Calculated properties

| crystal | symmetry | functional | remark | calculated bandgap energy [eV] | lab value |
|---|---|---|---|---|---|
| LiF | Fm-3m, no. 225 | PBE | - | 9.26 | band gap = 14.0 eV (rock-salt, approximate) |
| ZnMn2O4 | I41/amd | PBE | not the ground state | 0.34 | band gap = 1.7 eV (spinel, p-type) |
| wurtzite GaP | - | HSE06 | - | 2.10 | GaP (P63mc): band gap = 2.19 eV (nanostructure, film, 10 K, photoluminescence excitation) |
| In₄GaBAs₆ | Cm, no. 8 | rSCAN | - | 0.00 | - |